Within GGA-PBEsol, Co<sub>6</sub>TaW (space group No. 187) (-2% uniaxial strain along [0001]) is found to have a volume of 11 Å3/atom.
Within GGA-PBEsol, CoRh (space group No. 166) (at 12 GPa) is found to have a volume of 12 Å3/atom.
zinc blende GaP was studied in GGA-PBE, where its volume equals 21 Å3/atom. Experiment gives it a volume of 20.24 Å³/atom (diffraction).
Within GGA-PBEsol, Co<sub>5</sub>CuRuTa (space group No. 25) is found to have a volume of 12 Å3/atom.
Ba<sub>4</sub>BiSb (space group No. 107) (-1.6% biaxial strain in the (001) plane) was studied in PET-MAD-S 1.6 (machine-learned potential), where its volume equals 43 Å3/atom.
Within MACE-MPA-0 (machine-learned potential), HfN<sub>4</sub>Nb<sub>2</sub>Ti (space group No. 10) (-0.75% biaxial strain in the (001) plane) is found to have a volume of 11 Å3/atom.
Within GFN1-xTB (tight binding), Ga<sub>2</sub>InN<sub>3</sub> (space group No. 119) (-1% uniaxial strain along [001]) is found to have a volume of 14 Å3/atom.
Within GFN1-xTB (tight binding), NiSi<sub>2</sub> (space group No. 140) is found to have a volume of 15 Å3/atom. In experiments on NiSi2 (Fm-3m), the volume is 13.17 Å³/atom (diffraction).
Within PET-MAD-S 1.6 (machine-learned potential), BiGe<sub>2</sub>SbTe<sub>5</sub> (space group No. 8) is found to have a volume of 33 Å3/atom.
CrI<sub>2</sub> (space group No. 4) (+1.5% biaxial strain in the (010) plane) was studied in PBE+D3(BJ), where its volume equals 32 Å3/atom. In the lab, unstrained CrI2 (Cmc21) shows a volume of 33.43 Å³/atom (diffraction).
beta-N<sub>4</sub>Si<sub>3</sub> (at 4 GPa, started as P63/m) was studied in PBE+D3, where its volume equals 10 Å3/atom. When N4Si3 (P63/m) at ambient pressure is measured, the volume is 10.39 Å³/atom (150 K, diffraction).
Within GGA-PBEsol, ordered Sc<sub>0.25</sub>In<sub>0.75</sub>N (space group No. 156) (+0.8% biaxial strain in the (0001) plane) is found to have a volume of 15 Å3/atom.
HgLa<sub>3</sub>N (space group No. 221) (at 1 GPa) was studied in GGA-PBE, where its volume equals 26 Å3/atom.
Within PBE+D3(BJ), Hf5S6Se4 (space group P3m1) (+2% biaxial strain in the (0001) plane) is found to have a volume of 23 Å3/atom.
Mn (space group No. 229) (at 3 GPa) was studied in GGA-PBE, where its volume equals 11 Å3/atom. Experiment gives Mn (I-43m) at ambient pressure a volume of 12.20 Å³/atom (diffraction).
ZrSi (space group Cmmm) was studied in PBE+D2 (remark: doubtful: it relaxed to a cell whose proportions differ from the given one's by over 8%), where its volume equals 18 Å3/atom. In experiments on ZrSi (Cmcm), the volume is 17.49 Å³/atom (diffraction).
Within LDA, N<sub>3</sub>NbV<sub>2</sub> (space group No. 174) (+1.5% biaxial strain in the (0001) plane) is found to have a volume of 10 Å3/atom.
Cu2NiSn (space group Pmmn) (+4.5% biaxial strain in the (001) plane) was studied in GGA-PBEsol, where its volume equals 14 Å3/atom. Experiment gives unstrained Cu2NiSn (Fm-3m) a volume of 13.26 Å³/atom (diffraction).
N<sub>8</sub>PbSi<sub>5</sub> (space group No. 216) was studied in WC, where its volume equals 9 Å3/atom.
CGePb<sub>2</sub> (space group No. 160) was studied in RPBE+D3, where its volume equals 27 Å3/atom.
CrLiO<sub>2</sub> (space group No. 12) was studied in PET-OMat-S+D3(BJ) (machine-learned potential), where its volume equals 9 Å3/atom. As measured, CrLiO2 (R-3m) has a volume of 8.76 Å³/atom (diffraction).
Within GGA-PBEsol, C<sub>3</sub>Ge<sub>2</sub>Si<sub>5</sub> (space group No. 44) (+1% biaxial strain in the (001) plane) is found to have a volume of 14 Å3/atom.
rock salt AsSn was studied in LDA, where its volume equals 23 Å3/atom.
CoNi<sub>3</sub>Si<sub>4</sub> (space group No. 6) (+1.5% biaxial strain in the (010) plane) was studied in CHGNet 0.3.0 (machine-learned potential) (remark: doubtful: it relaxed to a cell whose proportions differ from the given one's by over 8%), where its volume equals 12 Å3/atom.
C<sub>3</sub>NbSi<sub>2</sub> (space group No. 119) was studied in r²SCAN, where its volume equals 12 Å3/atom.
Within GGA-PBEsol, σ-AlTa<sub>2</sub> (space group No. 136) (at 7.5 GPa) is found to have a volume of 16 Å3/atom.
Within PET-OMat-S+D3(BJ) (machine-learned potential), Ca<sub>2</sub>GeN<sub>4</sub>Ti (space group No. 82) (-3% biaxial strain in the (001) plane) is found to have a volume of 14 Å3/atom.
RuAsN (space group Pmn21) was studied in PET-OMat-S (machine-learned potential), where its volume equals 13 Å3/atom.
Within GGA-PBE, CuPt-ordered In<sub>0.5</sub>Ga<sub>0.5</sub>Sb (space group No. 160) is found to have a volume of 33 Å3/atom.
As<sub>2</sub>Zn<sub>3</sub> (space group No. 224) was studied in PET-OMat-S (machine-learned potential), where its volume equals 21 Å3/atom. In the lab, it shows a volume of 19.61 Å³/atom (diffraction).
Within GGA-PBEsol, KO<sub>8</sub>Rb<sub>2</sub>Ta (space group No. 121) is found to have a volume of 16 Å3/atom.
I<sub>3</sub>N<sub>3</sub>Ni<sub>2</sub>Sc<sub>2</sub> (space group No. 187) was studied in PET-OMat-S (machine-learned potential), where its volume equals 19 Å3/atom.